{"formula": "sodium", "sg": "C2/m", "experiment": "Na (Im-3m): volume 39.49 Å³/atom (293 K, diffraction)", "xc": "MACE-MPA-0 (machine-learned potential)", "volume [Å³ per atom]": 36.5}
{"formula": "C2 Ta1 W1", "sg": "P4/mmm", "case": "(001)-plane biaxial strain: -1.2%", "xc": "PBE", "volume [Å³ per atom]": 10.5}
{"formula": "NaNbO3", "sg": "R3c", "experiment": "volume 11.93 Å³/atom (84 K, diffraction)", "xc": "PBE", "volume [Å³ per atom]": 12.5}
{"formula": "C3 Hf2 Nb4", "sg": "C2/m", "xc": "PBE", "volume [Å³ per atom]": 14.8}
{"formula": "InAlB2N4", "sg": "Pm", "case": "+3% biaxial strain in the (010) plane", "xc": "PET-OMat-S (machine-learned potential)", "volume [Å³ per atom]": 11.0}
{"formula": "cesium tetrachloropalladate(II)", "sg": "P4/mmm", "experiment": "volume 36.76 Å³/atom (diffraction)", "xc": "PBEsol", "volume [Å³ per atom]": 36.0}
{"formula": "sulfur", "sg": "P3221", "experiment": "S (Fddd): volume 25.76 Å³/atom (298 K, diffraction)", "xc": "rev-vdW-DF2", "volume [Å³ per atom]": 23.4}
{"formula": "wurtzite cadmium selenide", "case": "at 2 GPa", "experiment": "CdSe (P63mc) at ambient pressure: volume 28.05 Å³/atom (diffraction)", "xc": "LDA", "volume [Å³ per atom]": 26.9}
{"formula": "α-ZrSi", "sg": "Pnma", "experiment": "volume 17.41 Å³/atom (diffraction)", "xc": "LDA", "volume [Å³ per atom]": 16.9}
{"formula": "C1 Ge1 Rb4 S2 Si2", "sg": "Cm", "case": "under uniaxial strain of +2.4% in the [100] direction", "xc": "PBEsol+D3(BJ)", "volume [Å³ per atom]": 25.9}
{"formula": "Co1 Ga3", "sg": "P42/mnm", "case": "under uniaxial strain of -1% in the [001] direction", "experiment": "unstrained Co1 Ga3 (P42/mnm): volume 15.60 Å³/atom (diffraction)", "xc": "PBEsol", "volume [Å³ per atom]": 15.0}
{"formula": "Co2 Pd1", "sg": "P-3m1", "case": "(0001)-plane biaxial strain: -1%", "xc": "PBEsol", "volume [Å³ per atom]": 11.8}
{"formula": "Cd1 Hg1 Mn2 S4", "sg": "P3m1", "xc": "optB88-vdW", "remark": "not the ground state", "volume [Å³ per atom]": 24.2}
{"formula": "C1 Ge3 Si2 Sn2", "sg": "R3m", "xc": "PBEsol", "volume [Å³ per atom]": 21.8}
{"formula": "ordered Hf0.5Ti0.5O2", "sg": "I41/amd", "xc": "SevenNet-0 (machine-learned potential)", "volume [Å³ per atom]": 10.1}
{"formula": "ordered Sn0.0625Si0.25Ge0.6875", "sg": "Pm", "xc": "PBEsol", "volume [Å³ per atom]": 22.8}
{"formula": "Ba1 Ge2 Mg1 O8 Sr2", "sg": "P-3m1", "case": "(0001)-plane biaxial strain: -1.5%", "xc": "PBE", "volume [Å³ per atom]": 14.0}
{"formula": "1T-palladium ditelluride", "case": "at 3 GPa", "experiment": "PdTe2 (P-3m1) at ambient pressure: volume 23.90 Å³/atom (113 K, diffraction)", "xc": "PW91", "volume [Å³ per atom]": 24.2}
{"formula": "monoclinic tungsten diphosphide", "case": "(010)-plane biaxial strain: +0.5%", "experiment": "unstrained WP2 (C2/m): volume 14.60 Å³/atom (diffraction)", "xc": "PBEsol", "volume [Å³ per atom]": 14.6}
{"formula": "In2Al3N5", "sg": "R-3m", "xc": "PBE", "volume [Å³ per atom]": 10.3}
{"formula": "ordered Cd0.5Hg0.5Te", "sg": "R3m", "xc": "LDA", "volume [Å³ per atom]": 33.8}
{"formula": "Hf1 O6 Sn1 Sr1 Zr1", "sg": "R3m", "case": "(0001)-plane biaxial strain: -1.5%", "xc": "CHGNet 0.3.0 (machine-learned potential)", "volume [Å³ per atom]": 14.7}
{"formula": "fluorite-type PtGa2", "sg": "Fm-3m", "case": "-0.8% biaxial strain in the (001) plane", "experiment": "unstrained PtGa2 (Fm-3m): volume 17.21 Å³/atom (diffraction)", "xc": "vdW-DF-cx", "volume [Å³ per atom]": 17.8}
{"formula": "Ge2SiC", "sg": "P-6m2", "xc": "r2SCAN+D3(BJ)", "volume [Å³ per atom]": 21.9}